TiSnO4 in No. 65 / HSE06 / calculated band gap Eg: 3.4 eV
Mg4O in No. 166, (01-15) surface plane / r2SCAN / work function φ: 3.4 eV
PbGa2O5 in P21/c, wavelength: 355, thickness: 2000, diameter: 80, bias: 5, gap: HSE06, bands: semilocal / a photodiode's simulation (drift-diffusion, with HSE06's gap and AMSET on r2SCAN's bands) / PD bandwidth: 7.05 GHz / photodiode quantum efficiency (QE) at 355 nm: 100 % / η × f_3dB: 7.05 GHz / saturation photocurrent per unit area: 648.3 A/cm²
SrSi2 in P-3m1 / r2SCAN+rVV10 / volumetric mass density: 3.43 g/cm^3 / ΔE vs. competing phases: 5 meV atom⁻¹ / cohesion energy: 4.30 eV atom⁻¹ / DOS at the Fermi level: 0.18 per eV per atom [measured: SrSi2 (phase not stated): density = 3.35 g/cm³ (cubic)]
Sc8Co7Rh in No. 221, (2 1 1) surface plane / r2SCAN / γ_surf: 2.1 J/m²
Sc2BeB3 in P6/mmm / r2SCAN / shear modulus of elasticity: 145 GPa / E: 334 GPa
Nd2MgTiO6 in No. 14 / derived from HSE06, and from the Bethe-Salpeter equation (on r2SCAN's bands, from G0W0's gap), with any spin-orbit correction / E_opt (lowest bright exciton, with any SOC correction): 4.70 eV
Ti in No. 166 / r2SCAN+D4 / mean atomic volume: 17 A^3/atom [measured: Ti (P63/mmc): volume = 17.66 Å³/atom (diffraction)]